| Compound | Symmetry | Case | Functional | Remark | Result | measured |
|---|---|---|---|---|---|---|
| Ag8Ni | I4/mmm, No. 139 | - | EAM (force field) | without LO-TO splitting | highest optical phonon frequency at Γ 165 1/cm | - |
| Cu2TaV3 | P-1, No. 2 | - | PET-OMAD-S (machine-learned potential) | - | average volume per atom 13.2 Å3/atom | - |
| Ca2NiSi3 | P-62m, No. 189 | - | DFT (PBEsol) | - | density of states within about 0.4 eV of the Fermi energy 0.373 states/eV per atom | - |
| Rb3KCu2Sb2 | Pm | - | DFT (r2SCAN) | - | theoretical bandgap 1.41 eV | - |
| wurtzite zinc telluride | - | +3% (11-20) biaxial strain | DFT (r2SCAN) | - | average volume per atom 29.8 Å3/atom | unstrained ZnTe (P63mc): volume 27.59 Å³/atom (diffraction) |
| AlC2Cr2Ta | P63/mmc, No. 194 | - | hybrid DFT (HSE06) | without LO-TO splitting | highest optical phonon frequency at Γ 699 1/cm | - |
| V2Pt2S6TeSe | P1 | spins alternating (001) planes | DFT (r2SCAN) | - | magnetization M 0.00 μB per atom | - |
| Bi2Cl8S2Zn3 | C2/m, No. 12 | - | r2SCAN+D4 | - | average volume per atom 23.7 Å3/atom | - |